Relaxed structures from a DFT study of Be on C's site in Si2CN4 (Aea2)

They can include metastable forms and reference structures, such as a clean host or a free molecule. Learned potentials proposed many of the starting structures, and made any amorphous part.

A periodic cell (BeC11N48Si24, atomic moments summing to 1.3 μB), relaxed in r2SCAN with forces of up to 0.27 eV/Å left:
84
Lattice="10.9346 0 0 5.4673 -6.963 -7.2743 5.4673 6.963 -7.2743" pbc="T T T"
C 16.41 -0.009 -14.335
N 13.824 -1.188 -11.878
C 19.082 -0.062 -11.858
C 13.678 0.009 -11.923
N 18.994 1.138 -11.935
N 13.545 1.207 -11.913
N 19.148 -1.266 -11.715
Si 13.139 -4.149 -9.707
Si 10.373 -2.876 -9.701
Si 15.829 -2.766 -9.706
Si 11.482 2.772 -9.707
Si 16.945 2.827 -9.711
Si 8.767 4.113 -9.707
Si 14.184 4.135 -9.73
Si 7.565 -4.232 -9.646
N 16.087 -1.123 -9.473
C 10.901 -0.053 -9.459
C 16.392 0.038 -9.463
N 11.161 1.127 -9.458
N 10.635 -1.23 -9.4
N 16.699 1.2 -9.389
N 11.62 -3.804 -8.958
N 14.325 -3.156 -8.95
N 15.68 3.73 -8.975
N 17.063 -3.653 -8.918
N 8.894 -3.377 -8.943
N 12.98 3.175 -8.949
N 7.503 3.255 -8.946
N 10.254 3.72 -8.94
N 16.523 5.776 -7.61
Si 11.467 -4.153 -7.28
Si 8.743 -2.815 -7.311
Si 14.155 -2.756 -7.281
Si 7.655 2.848 -7.275
Si 13.188 2.87 -7.268
Si 10.419 4.124 -7.272
Si 15.914 4.229 -7.325
Si 5.954 -4.021 -7.226
N 8.421 -1.159 -7.207
N 13.658 -1.152 -7.06
C 8.219 0.028 -7.142
N 10.785 5.759 -7.07
N 11.088 -5.776 -7.002
C 13.645 0.055 -7.046
N 8.019 1.214 -7.038
N 13.625 1.26 -6.969
N 5.774 -5.63 -6.783
N 12.984 -3.789 -6.539
N 7.49 -3.653 -6.507
N 10.248 -3.173 -6.544
N 15.682 -3.016 -6.521
N 6.145 3.21 -6.52
N 11.658 3.188 -6.514
N 8.901 3.78 -6.526
N 14.377 3.891 -6.521
Si 13.143 -4.19 -4.876
Si 7.644 -4.139 -4.87
Si 10.406 -2.846 -4.861
Si 5.995 2.829 -4.858
Si 11.451 2.783 -4.851
Si 8.738 4.15 -4.853
Si 4.919 -2.793 -4.825
Si 14.172 4.114 -4.816
N 10.814 -1.23 -4.557
C 5.451 0.012 -4.56
C 10.896 -0.029 -4.635
N 5.617 1.205 -4.576
N 10.975 1.174 -4.649
N 5.275 -1.179 -4.473
N 6.144 -3.774 -4.095
N 11.626 -3.825 -4.121
N 3.41 -3.218 -4.097
N 8.883 -3.185 -4.126
N 12.994 3.021 -4.08
N 7.515 3.182 -4.109
N 4.774 3.787 -4.106
N 10.258 3.791 -4.102
N 3.056 -1.149 -2.252
N 8.335 -1.201 -2.212
C 8.204 -0.004 -2.212
N 8.072 1.195 -2.16
C 2.562 -0.074 -2.131
N 1.956 0.989 -1.884
Be 0.648 0.252 -0.568

A periodic cell (BeC23N96Si48, charge +3, atomic moments summing to 0.7 μB), relaxed in r2SCAN:
168
Lattice="0 -13.9259 0 0 0 -14.5487 10.9346 -6.963 -7.2743" pbc="T T T"
N 10.782 -19.651 -21.554
N 10.255 -16.95 -21.059
Si 7.71 -18.064 -19.35
Si 10.422 -16.691 -19.345
Si 8.726 -9.801 -19.344
N 8.321 -8.168 -19.16
N 8.141 -5.763 -19.161
C 8.225 -6.971 -19.143
N 10.835 -15.096 -19.018
N 8.889 -17.057 -18.644
N 7.504 -10.771 -18.645
N 10.257 -10.11 -18.641
Si 7.659 -11.125 -16.957
Si 4.921 -9.802 -16.965
Si 6.008 -4.173 -16.968
Si 8.726 -16.737 -16.943
Si 10.405 -9.782 -16.944
N 8.33 -15.13 -16.664
C 8.184 -13.935 -16.708
N 8.036 -12.741 -16.695
N 5.28 -8.177 -16.703
N 10.779 -8.168 -16.67
C 5.451 -6.985 -16.742
C 10.928 -6.973 -16.71
N 5.621 -5.792 -16.731
N 7.523 -17.746 -16.228
N 10.248 -17.102 -16.227
N 6.142 -10.764 -16.222
N 3.404 -10.172 -16.221
N 8.879 -10.147 -16.23
N 4.794 -3.192 -16.228
Si 8.724 -9.797 -14.55
Si 2.256 -4.175 -14.564
Si 7.678 -18.101 -14.547
Si 4.96 -16.756 -14.547
Si 10.407 -16.756 -14.546
Si 5.99 -11.13 -14.546
Si 0.526 -10.927 -14.548
Si 3.267 -9.807 -14.549
N 5.303 -15.135 -14.265
N 10.796 -15.142 -14.258
C 5.458 -13.941 -14.299
N 5.606 -12.745 -14.27
N 2.834 -8.196 -14.274
N 8.352 -8.181 -14.259
C 2.685 -7.002 -14.307
C 8.201 -6.987 -14.296
N 2.51 -5.807 -14.281
N 8.048 -5.792 -14.266
N 6.165 -17.734 -13.792
N 8.887 -17.117 -13.805
N 2.035 -10.792 -13.798
N 7.51 -10.774 -13.804
N 4.771 -10.152 -13.799
N 10.249 -10.158 -13.815
N 0.724 -3.76 -13.773
N 3.441 -3.211 -13.797
Si 10.406 -9.78 -12.154
Si 8.729 -16.746 -12.14
Si 2.197 -11.136 -12.109
Si 7.659 -11.133 -12.135
Si 4.923 -9.787 -12.128
Si 6.004 -4.17 -12.119
Si 0.548 -4.133 -12.064
Si 3.286 -2.832 -12.123
N 2.856 -15.148 -11.873
C 2.723 -13.951 -11.894
C 8.174 -13.944 -11.868
N 2.575 -12.755 -11.859
C 5.458 -6.974 -11.861
C 10.906 -6.968 -11.868
N 0.09 -5.737 -11.903
N 8.304 -15.143 -11.833
N 8.04 -12.746 -11.826
N 5.3 -8.167 -11.843
N 10.765 -8.165 -11.841
C 0.001 -6.937 -11.845
N 5.623 -5.779 -11.798
N 7.543 -17.767 -11.366
N 10.248 -17.084 -11.383
N 0.667 -10.776 -11.384
N 6.148 -10.752 -11.378
N 3.405 -10.149 -11.38
N 8.884 -10.142 -11.391
N 2.07 -3.807 -11.366
N 4.805 -3.168 -11.373
Si 8.717 -9.748 -9.752
Si 7.68 -17.999 -9.693
Si 4.931 -16.713 -9.706
Si 10.406 -16.688 -9.732
Si 0.518 -11.125 -9.692
Si 5.981 -11.089 -9.71
Si 3.234 -9.786 -9.707
Si 2.219 -4.155 -9.684
N 8.428 -8.039 -9.575
N 5.343 -15.104 -9.412
N 10.807 -15.077 -9.431
C 5.514 -13.91 -9.43
C 10.924 -13.88 -9.442
N 0.139 -12.741 -9.422
N 5.705 -12.719 -9.374
N 2.877 -8.164 -9.418
C 2.74 -6.968 -9.443
C 8.264 -6.876 -9.396
N 2.619 -5.768 -9.398
N 8.112 -5.682 -9.056
N 2.038 -10.77 -8.953
N 4.758 -10.133 -8.954
N 10.248 -10.108 -8.963
N 0.692 -3.808 -8.958
N 6.15 -17.711 -8.946
N 8.886 -17.006 -8.948
N 7.487 -10.628 -8.944
N 3.431 -3.165 -8.949
Si 8.745 -16.625 -7.278
Si 2.184 -11.137 -7.277
Si 7.589 -11.071 -7.293
Si 10.309 -10.249 -7.312
Si 4.87 -9.8 -7.282
Be 8.03 -5.539 -7.256
Si 0.532 -4.172 -7.28
Si 6.01 -4.164 -7.287
Si 3.271 -2.832 -7.273
N 8.046 -12.686 -7.082
C 5.706 -7.019 -7.066
N 9.655 -19.993 -6.97
N 3.01 -15.129 -6.954
C 2.799 -13.94 -7.009
C 8.107 -13.887 -7.027
N 2.608 -12.75 -6.999
N 5.242 -8.108 -7.044
C 0.015 -6.985 -7.022
N 6.279 -5.907 -7.035
N 0.173 -5.79 -6.995
N 8.169 -15.092 -6.917
N 7.639 -17.836 -6.59
N 0.672 -10.792 -6.527
N 6.126 -10.691 -6.51
N 3.385 -10.133 -6.521
N 8.862 -10.142 -6.509
N 2.051 -3.792 -6.533
N 4.783 -3.31 -6.509
Si 0.514 -11.127 -4.851
Si 2.213 -4.159 -4.862
Si 4.943 -16.781 -4.84
Si 5.977 -11.122 -4.835
Si 3.238 -9.797 -4.834
N 5.343 -15.157 -4.665
C 5.484 -13.959 -4.68
N 5.639 -12.763 -4.662
N 2.88 -8.172 -4.565
C 2.721 -6.978 -4.6
N 2.571 -5.781 -4.574
N 0.096 -12.733 -4.537
N 6.179 -17.742 -4.114
N 2.028 -10.776 -4.092
N 4.759 -10.165 -4.094
N 0.694 -3.78 -4.12
N 3.432 -3.197 -4.1
Si 0.57 -4.144 -2.468
Si 2.187 -11.134 -2.42
Si 3.285 -2.82 -2.427
N 2.89 -15.133 -2.156
C 2.695 -13.944 -2.164
N 2.48 -12.759 -2.106
N 0.091 -5.714 -2.095
N 0.658 -10.722 -1.674
N 2.055 -3.795 -1.679

A periodic cell (BeC11N48Si24, charge +4), relaxed in HSE06 with forces of up to 0.43 eV/Å left:
84
Lattice="10.9346 0 0 5.4673 -6.963 -7.2743 5.4673 6.963 -7.2743" pbc="T T T"
C 16.349 -0.011 -14.35
N 10.832 0.093 -14.333
N 13.681 -1.098 -12.658
C 13.555 0.073 -12.234
N 19.219 -1.129 -11.935
C 19.143 0.071 -11.879
N 13.428 1.202 -11.941
N 19.079 1.27 -11.8
Si 7.649 -4.168 -9.704
Si 13.146 -4.105 -9.713
Si 10.394 -2.81 -9.682
Si 15.82 -2.754 -9.733
Si 11.457 2.789 -9.71
Si 16.906 2.794 -9.736
Si 14.16 4.203 -9.689
Si 8.686 4.152 -9.615
N 10.663 -1.184 -9.354
N 16.283 -1.183 -9.386
C 10.907 -0.01 -9.422
C 16.366 0.014 -9.447
N 11.155 1.163 -9.444
N 16.442 1.207 -9.449
N 11.628 -3.787 -8.952
N 17.053 -3.76 -8.951
N 7.483 3.108 -8.961
N 10.239 3.769 -8.969
N 15.703 3.797 -8.956
N 8.895 -3.283 -8.936
N 14.342 -3.125 -8.946
N 12.953 3.214 -8.947
Si 11.506 -4.142 -7.277
Si 6.06 -3.599 -7.3
Si 8.798 -2.824 -7.291
Si 14.138 -2.762 -7.277
Si 7.651 2.737 -7.303
Si 13.117 2.809 -7.285
Si 15.779 3.862 -7.299
Si 10.47 4.087 -7.32
N 11.224 -5.849 -7.05
N 8.363 -1.21 -7.073
N 10.405 5.806 -7.053
N 16.095 5.991 -7.084
N 13.778 -1.159 -6.992
C 8.209 -0.024 -7.024
C 13.65 0.03 -7.026
N 13.535 1.222 -7.003
Be 8.678 5.558 -7.036
N 8.041 1.164 -6.921
N 8.858 3.837 -6.632
N 12.995 -3.784 -6.507
N 7.512 -3.747 -6.515
N 10.255 -3.239 -6.509
N 15.668 -3.096 -6.468
N 6.169 3.228 -6.508
N 11.632 3.198 -6.503
N 14.321 3.805 -6.504
Si 8.689 4.203 -4.91
Si 7.627 -4.052 -4.817
Si 13.145 -4.09 -4.813
Si 10.402 -2.785 -4.848
Si 4.9 -2.706 -4.759
Si 11.424 2.838 -4.829
Si 5.969 2.887 -4.806
Si 14.152 4.205 -4.815
N 10.758 -1.148 -4.648
C 10.878 0.045 -4.622
C 5.495 0.079 -4.568
N 5.365 -1.115 -4.542
N 10.993 1.242 -4.545
N 5.634 1.268 -4.548
N 6.107 -3.759 -4.101
N 11.607 -3.764 -4.104
N 8.873 -3.143 -4.089
N 12.947 3.19 -4.08
N 7.482 3.33 -4.097
N 4.751 3.866 -4.098
N 10.202 3.9 -4.147
N 3.353 -3.004 -4.043
N 8.093 1.234 -2.29
C 8.237 0.049 -2.224
N 2.413 1.072 -2.198
N 8.401 -1.138 -2.091
C 2.61 -0.053 -1.907
N 2.794 -1.228 -1.496

A periodic cell (BeC11N48Si24, charge +3, net moment 1 μB), relaxed in HSE06 with forces of up to 0.45 eV/Å left:
84
Lattice="10.9346 0 0 5.4673 -6.963 -7.2743 5.4673 6.963 -7.2743" pbc="T T T"
C 16.387 0.025 -14.353
N 11.044 -0.734 -13.139
N 13.741 -1.177 -11.891
N 19.683 -1.122 -11.884
C 13.672 0.021 -11.944
C 19.202 0.024 -11.939
N 18.853 1.145 -11.933
N 13.558 1.215 -11.948
Be 10.447 -1.332 -11.638
N 10.838 -1.126 -10.011
Si 15.835 -2.742 -9.779
Si 7.69 -4.13 -9.731
Si 13.161 -4.133 -9.735
Si 10.436 -2.823 -9.728
Si 16.929 2.837 -9.743
Si 11.472 2.891 -9.713
Si 8.708 4.172 -9.723
Si 14.196 4.199 -9.726
C 10.993 0.054 -9.64
C 16.39 0.038 -9.495
N 16.523 1.224 -9.487
N 16.268 -1.158 -9.448
N 11.128 1.197 -9.417
N 11.653 -3.715 -8.972
N 17.096 -3.697 -8.992
N 8.925 -3.143 -8.996
N 14.361 -3.14 -8.989
N 7.503 3.188 -8.985
N 12.981 3.211 -8.985
N 10.231 3.811 -8.982
N 15.718 3.813 -8.985
Si 11.47 -4.142 -7.304
Si 6.107 -3.609 -7.346
Si 8.807 -2.771 -7.31
Si 14.157 -2.782 -7.323
Si 7.698 2.814 -7.323
Si 13.1 2.815 -7.32
Si 15.854 4.007 -7.32
Si 10.391 4.188 -7.302
N 11.051 -5.745 -7.079
N 8.331 -1.181 -7.104
C 8.222 0.016 -7.094
C 13.656 0.019 -7.065
N 13.507 1.207 -7.051
N 13.806 -1.171 -7.031
N 8.103 1.203 -7.047
N 10.791 5.798 -7.02
N 5.466 5.773 -6.923
N 12.995 -3.796 -6.562
N 10.285 -3.134 -6.554
N 6.16 3.12 -6.565
N 11.604 3.195 -6.562
N 8.869 3.821 -6.569
N 14.33 3.8 -6.572
N 7.548 -3.733 -6.547
N 15.688 -3.156 -6.527
Si 13.101 -4.107 -4.886
Si 10.4 -2.762 -4.871
Si 6.024 2.763 -4.889
Si 11.432 2.83 -4.891
Si 14.145 4.122 -4.912
Si 8.71 4.173 -4.898
Si 7.689 -4.128 -4.849
Si 4.922 -2.801 -4.825
N 5.31 -1.179 -4.604
N 10.762 -1.144 -4.62
C 5.411 0.015 -4.589
C 10.932 0.039 -4.612
N 11.106 1.225 -4.554
N 5.499 1.214 -4.529
N 10.232 3.829 -4.157
N 4.816 3.881 -4.201
N 6.145 -3.802 -4.13
N 11.609 -3.752 -4.137
N 3.419 -3.221 -4.117
N 8.882 -3.132 -4.125
N 7.509 3.175 -4.14
N 12.951 3.241 -4.121
N 2.861 -1.161 -2.236
C 2.705 0.026 -2.236
C 8.209 0.033 -2.175
N 2.551 1.219 -2.192
N 8.028 1.218 -2.154
N 8.388 -1.151 -2.131

A periodic cell (BeC11N48Si24, charge +2), relaxed in HSE06:
84
Lattice="10.9346 0 0 5.4673 -6.963 -7.2743 5.4673 6.963 -7.2743" pbc="T T T"
C 16.442 -0.087 -14.335
N 13.798 -1.263 -11.935
N 19.283 -1.27 -11.901
C 13.684 -0.068 -11.932
N 13.565 1.126 -11.88
C 19.168 -0.082 -11.844
N 19.038 1.111 -11.747
Si 17.012 2.794 -9.767
Si 14.239 4.153 -9.756
Si 7.716 -4.201 -9.689
Si 13.232 -4.108 -9.679
Si 10.465 -2.831 -9.697
Si 15.945 -2.771 -9.743
Si 11.521 2.784 -9.732
Si 8.782 4.12 -9.721
N 16.335 -1.144 -9.525
C 11.022 -0.026 -9.461
C 16.416 0.046 -9.495
N 10.79 -1.202 -9.435
N 11.261 1.149 -9.43
N 16.48 1.246 -9.403
N 11.704 -3.803 -8.96
N 17.15 -3.728 -8.963
N 8.967 -3.256 -8.959
N 14.423 -3.08 -8.965
N 7.565 3.13 -8.98
N 13.025 3.237 -8.963
N 10.288 3.722 -8.972
N 15.781 3.818 -8.981
Be 14.232 -5.463 -7.427
Si 11.545 -4.251 -7.308
Si 6.03 -4.004 -7.289
Si 8.826 -2.893 -7.288
Si 14.275 -2.756 -7.273
Si 7.753 2.72 -7.32
Si 13.129 2.763 -7.312
Si 15.839 3.659 -7.327
Si 10.433 4.072 -7.295
N 15.826 -5.371 -7.207
N 11.209 -5.871 -7.06
C 8.244 -0.095 -7.059
N 7.996 1.08 -7.082
N 13.569 1.14 -7.117
N 8.478 -1.268 -6.984
C 13.588 -0.055 -7.038
N 10.759 5.703 -7.016
N 13.6 -1.256 -6.914
N 15.425 -6.459 -6.79
N 13.219 -4.074 -6.626
N 7.578 -3.858 -6.548
N 10.36 -3.262 -6.547
N 15.826 -2.939 -6.525
N 6.242 3.148 -6.509
N 11.662 3.126 -6.532
N 8.938 3.674 -6.537
N 14.392 3.7 -6.525
Si 7.727 -4.215 -4.867
Si 10.478 -2.85 -4.885
Si 8.794 4.094 -4.874
Si 13.246 -4.243 -4.84
Si 5.013 -2.773 -4.816
Si 6.069 2.776 -4.801
Si 11.514 2.764 -4.849
Si 14.251 4.081 -4.822
N 10.832 -1.232 -4.601
C 10.966 -0.04 -4.624
N 5.634 1.173 -4.611
N 11.088 1.152 -4.592
C 5.51 -0.014 -4.511
N 5.384 -1.195 -4.354
N 11.714 -3.815 -4.16
N 6.212 -3.82 -4.134
N 3.486 -3.211 -4.131
N 8.957 -3.223 -4.128
N 7.609 3.082 -4.092
N 13.046 3.088 -4.105
N 4.856 3.774 -4.106
N 10.313 3.773 -4.124
N 8.453 -1.105 -2.312
N 2.918 -1.233 -2.169
C 2.718 -0.051 -2.158
C 8.323 0.047 -2.099
N 2.504 1.128 -2.091
N 8.22 1.249 -1.779

A periodic cell (BeC11N48Si24, charge +1, net moment 1 μB), relaxed in HSE06 with forces of up to 0.13 eV/Å left:
84
Lattice="10.9346 0 0 5.4673 -6.963 -7.2743 5.4673 6.963 -7.2743" pbc="T T T"
C 16.425 -0.014 -14.288
N 13.571 -1.141 -12.704
C 13.521 -0.013 -12.175
N 19.283 -1.059 -11.797
C 19.165 0.137 -11.844
N 19.057 1.334 -11.838
N 13.447 1.089 -11.749
Si 7.63 -4.181 -9.736
Si 13.117 -4.075 -9.699
Si 10.347 -2.807 -9.653
Si 15.871 -2.823 -9.672
Si 16.88 2.846 -9.679
Si 14.176 4.203 -9.688
Si 11.468 2.82 -9.642
Si 8.695 4.182 -9.588
C 16.4 0 -9.458
N 16.442 1.204 -9.475
N 10.628 -1.161 -9.361
N 16.352 -1.207 -9.403
C 10.868 0.016 -9.377
N 11.104 1.194 -9.344
N 17.022 -3.976 -8.945
N 11.603 -3.751 -8.926
N 8.835 -3.27 -8.92
N 14.341 -3.121 -8.929
N 7.493 3.122 -8.946
N 12.997 3.202 -8.919
N 10.254 3.837 -8.941
N 15.722 3.922 -8.939
Si 5.954 -4.505 -7.264
Si 7.616 2.731 -7.274
Si 10.433 4.123 -7.26
Si 15.923 4.444 -7.283
N 6.179 -6.547 -7.162
Si 11.45 -4.129 -7.248
Si 8.629 -2.931 -7.244
Si 14.228 -2.806 -7.239
Si 13.231 2.885 -7.238
N 5.68 6.095 -7.164
Be 7.32 6.149 -7.116
N 11.19 -5.798 -7.019
N 8.17 -1.316 -6.974
N 14.084 -1.123 -6.974
C 7.987 -0.127 -7.025
C 13.868 0.065 -6.991
N 7.779 1.06 -7.032
N 13.673 1.256 -6.961
N 10.706 5.773 -6.961
N 8.936 3.595 -6.553
N 7.469 -4.029 -6.509
N 12.931 -3.663 -6.486
N 15.685 -3.447 -6.481
N 10.17 -3.223 -6.511
N 11.679 3.199 -6.518
N 6.157 3.35 -6.518
N 14.387 3.999 -6.521
Si 8.678 4.155 -4.955
Si 10.36 -2.789 -4.855
Si 5.939 2.894 -4.857
Si 11.425 2.872 -4.853
Si 7.637 -4.188 -4.793
Si 13.131 -4.014 -4.805
Si 4.947 -2.825 -4.845
N 5.406 -1.18 -4.78
Si 14.165 4.276 -4.826
N 10.664 -1.129 -4.671
C 5.515 0.022 -4.744
N 5.634 1.221 -4.675
C 10.856 0.057 -4.648
N 11.044 1.244 -4.576
N 6.132 -3.808 -4.051
N 11.599 -3.711 -4.072
N 8.86 -3.203 -4.085
N 7.453 3.315 -4.089
N 12.935 3.265 -4.095
N 4.724 3.834 -4.066
N 10.188 3.89 -4.117
N 3.393 -2.986 -4.032
N 2.601 1.095 -2.406
C 8.175 0.061 -2.25
N 8.292 -1.133 -2.22
N 8.055 1.256 -2.239
C 2.674 -0.024 -2.033
N 2.718 -1.181 -1.559

A periodic cell (BeC11N48Si24, net moment 2 μB), relaxed in HSE06 with forces of up to 0.13 eV/Å left:
84
Lattice="10.9346 0 0 5.4673 -6.963 -7.2743 5.4673 6.963 -7.2743" pbc="T T T"
C 16.402 -0.001 -14.34
Be 10.932 0 -13.932
N 19.275 -1.254 -11.97
N 13.53 1.254 -11.977
C 19.12 -0.067 -11.923
C 13.686 0.067 -11.925
N 13.831 -1.123 -11.835
N 18.975 1.124 -11.839
Si 13.158 -4.159 -9.709
Si 7.684 -4.125 -9.685
Si 10.437 -2.83 -9.734
Si 15.86 -2.799 -9.703
Si 11.432 2.827 -9.735
Si 16.942 2.801 -9.702
Si 14.184 4.126 -9.686
Si 8.713 4.16 -9.708
C 10.937 -0.002 -9.557
N 10.842 -1.198 -9.541
N 11.031 1.194 -9.541
N 16.143 -1.165 -9.418
C 16.403 0.002 -9.441
N 16.662 1.169 -9.406
N 11.645 -3.791 -8.955
N 17.126 -3.683 -8.953
N 8.93 -3.161 -8.965
N 12.939 3.161 -8.966
N 15.676 3.687 -8.953
N 10.224 3.786 -8.956
N 14.371 -3.214 -8.941
N 7.496 3.22 -8.941
Si 11.475 -4.162 -7.281
Si 6.03 -3.952 -7.267
Si 14.17 -2.847 -7.274
Si 8.812 -2.747 -7.299
Si 13.057 2.747 -7.3
Si 7.699 2.848 -7.276
Si 15.838 3.952 -7.266
Si 10.394 4.16 -7.282
N 8.556 -1.098 -7.1
C 13.502 -0.081 -7.085
C 8.368 0.081 -7.086
N 13.309 1.097 -7.112
N 11.019 -5.769 -7.034
N 13.664 -1.265 -7.01
N 8.208 1.266 -7.025
N 10.851 5.768 -7.046
N 5.602 -5.519 -6.894
N 5.329 5.52 -6.892
N 13.005 -3.88 -6.528
N 7.541 -3.595 -6.526
N 10.294 -3.161 -6.522
N 15.706 -3.043 -6.524
N 6.164 3.044 -6.524
N 11.575 3.161 -6.521
N 14.328 3.594 -6.525
N 8.865 3.879 -6.527
Si 7.676 -4.066 -4.881
Si 14.194 4.066 -4.881
Si 13.139 -4.208 -4.845
Si 4.904 -2.785 -4.835
Si 10.429 -2.813 -4.839
Si 6.032 2.785 -4.835
Si 11.441 2.812 -4.839
Si 8.731 4.209 -4.844
N 10.847 -1.197 -4.56
C 10.934 0 -4.585
N 11.02 1.196 -4.557
N 5.195 -1.164 -4.488
C 5.469 0 -4.519
N 5.743 1.164 -4.488
N 11.624 -3.822 -4.105
N 6.158 -3.734 -4.123
N 3.409 -3.224 -4.096
N 8.899 -3.139 -4.096
N 12.971 3.139 -4.095
N 7.526 3.225 -4.097
N 4.777 3.733 -4.122
N 10.246 3.821 -4.106
N 2.884 -1.164 -2.223
C 2.713 0.021 -2.179
C 8.222 -0.02 -2.18
N 8.058 1.166 -2.228
N 8.386 -1.207 -2.083
N 2.542 1.207 -2.083

A periodic cell (BeC11N48Si24, charge -1, net moment 1 μB), relaxed in HSE06:
84
Lattice="10.9346 0 0 5.4673 -6.963 -7.2743 5.4673 6.963 -7.2743" pbc="T T T"
C 16.402 -0.001 -14.346
Be 10.936 -0.001 -14.061
N 19.25 -1.264 -11.933
C 19.108 -0.075 -11.907
C 13.697 0.077 -11.91
N 13.556 1.265 -11.941
N 13.859 -1.112 -11.821
N 18.944 1.113 -11.823
Si 13.152 -4.158 -9.72
Si 7.675 -4.118 -9.685
Si 10.433 -2.836 -9.739
Si 15.867 -2.807 -9.691
Si 11.436 2.833 -9.74
Si 16.934 2.811 -9.69
Si 14.192 4.12 -9.685
Si 8.718 4.16 -9.719
N 10.836 -1.198 -9.563
C 10.937 -0.002 -9.583
N 11.037 1.194 -9.562
N 16.13 -1.162 -9.418
C 16.401 0.003 -9.44
N 16.671 1.168 -9.406
N 11.647 -3.787 -8.952
N 8.927 -3.157 -8.964
N 12.941 3.157 -8.965
N 10.223 3.782 -8.952
N 17.122 -3.698 -8.944
N 14.366 -3.221 -8.947
N 7.501 3.227 -8.949
N 15.681 3.705 -8.943
Si 11.478 -4.158 -7.278
Si 14.178 -2.853 -7.278
Si 8.81 -2.742 -7.297
Si 13.059 2.742 -7.299
Si 7.692 2.854 -7.281
Si 10.39 4.155 -7.279
Si 6.024 -4.03 -7.24
Si 15.844 4.03 -7.237
N 8.575 -1.086 -7.106
C 13.468 -0.097 -7.1
C 8.402 0.097 -7.102
N 13.294 1.084 -7.119
N 8.268 1.285 -7.053
N 10.851 5.767 -7.054
N 11.018 -5.769 -7.043
N 13.602 -1.285 -7.037
N 5.732 -5.538 -6.714
N 5.202 5.536 -6.704
N 13.011 -3.892 -6.53
N 7.543 -3.569 -6.524
N 10.298 -3.157 -6.521
N 15.715 -3.008 -6.549
N 6.156 3.007 -6.549
N 11.572 3.155 -6.52
N 14.325 3.568 -6.522
N 8.858 3.89 -6.528
Si 7.663 -4.07 -4.893
Si 4.903 -2.787 -4.858
Si 6.032 2.785 -4.857
Si 14.208 4.071 -4.891
Si 13.139 -4.221 -4.844
Si 10.426 -2.82 -4.835
Si 11.443 2.819 -4.834
Si 8.731 4.222 -4.843
N 10.837 -1.196 -4.563
C 10.934 0 -4.585
N 11.03 1.196 -4.557
N 5.155 -1.155 -4.494
C 5.469 -0.001 -4.525
N 5.784 1.154 -4.49
N 11.626 -3.819 -4.1
N 6.166 -3.696 -4.111
N 3.412 -3.233 -4.105
N 8.899 -3.147 -4.097
N 12.97 3.147 -4.098
N 7.522 3.235 -4.106
N 4.769 3.693 -4.11
N 10.244 3.82 -4.1
N 2.893 -1.164 -2.23
C 2.729 0.024 -2.199
C 8.207 -0.022 -2.2
N 8.05 1.167 -2.235
N 8.352 -1.211 -2.125
N 2.575 1.212 -2.127

A periodic cell (BeC11N48Si24, charge -2), relaxed in HSE06 with forces of up to 0.13 eV/Å left:
84
Lattice="10.9346 0 0 5.4673 -6.963 -7.2743 5.4673 6.963 -7.2743" pbc="T T T"
C 16.399 0.048 -14.326
Be 10.589 -0.203 -13.882
N 13.809 -1.156 -11.872
C 13.696 0.04 -11.874
N 13.597 1.233 -11.802
N 18.855 1.211 -11.816
C 19.086 0.029 -11.741
N 19.28 -1.143 -11.599
Si 7.743 -4.037 -9.785
Si 13.198 -4.147 -9.696
Si 10.464 -2.806 -9.723
Si 15.951 -2.806 -9.679
Si 11.456 2.832 -9.738
Si 16.956 2.883 -9.688
Si 14.192 4.128 -9.665
Si 8.76 4.215 -9.723
N 10.935 1.227 -9.581
N 10.893 -1.171 -9.464
C 10.919 0.026 -9.544
C 16.423 0.045 -9.458
N 16.229 -1.138 -9.416
N 16.606 1.235 -9.45
N 17.179 -3.76 -8.963
N 14.423 -3.196 -8.951
N 12.98 3.098 -8.966
N 7.545 3.245 -8.96
N 10.275 3.843 -8.966
N 11.688 -3.76 -8.942
N 8.964 -3.133 -8.944
N 15.726 3.824 -8.92
Si 6.045 -4.342 -7.281
Si 11.492 -4.102 -7.268
Si 14.283 -2.883 -7.266
Si 8.762 -2.793 -7.277
N 12.949 0.911 -7.278
Si 13.053 2.611 -7.299
Si 7.728 2.855 -7.292
Si 10.434 4.184 -7.284
Si 15.759 3.959 -7.183
C 13.458 -0.166 -7.139
C 8.294 0.042 -7.092
N 8.217 1.24 -7.113
N 5.722 -5.891 -7.006
N 11.037 -5.72 -7.026
N 13.938 -1.251 -6.966
N 8.379 -1.152 -7.026
N 10.821 5.817 -7.03
N 15.79 -3.206 -6.552
N 7.576 -3.77 -6.534
N 13.014 -3.803 -6.519
N 10.3 -3.098 -6.518
N 6.22 3.108 -6.536
N 11.616 3.2 -6.539
N 14.38 3.196 -6.479
N 8.916 3.853 -6.529
N 15.465 5.36 -6.314
Si 14.442 4.354 -5.084
Si 7.714 -4.117 -4.872
Si 4.978 -2.83 -4.901
Si 13.153 -4.123 -4.833
Si 10.422 -2.727 -4.837
Si 6.07 2.806 -4.843
Si 11.569 2.933 -4.834
Si 8.776 4.188 -4.842
N 5.305 -1.19 -4.628
N 10.743 -1.082 -4.592
C 5.541 -0.016 -4.628
C 10.968 0.102 -4.597
N 5.787 1.156 -4.573
N 11.184 1.279 -4.558
N 13.066 3.343 -4.153
N 6.206 -3.741 -4.112
N 11.652 -3.678 -4.083
N 3.466 -3.171 -4.11
N 8.918 -3.133 -4.083
N 7.595 3.173 -4.099
N 4.856 3.746 -4.086
N 10.3 3.868 -4.102
C 2.806 0.082 -2.289
N 2.709 1.27 -2.336
N 2.923 -1.119 -2.216
C 8.175 -0.022 -2.176
N 8.05 1.17 -2.174
N 8.27 -1.219 -2.14
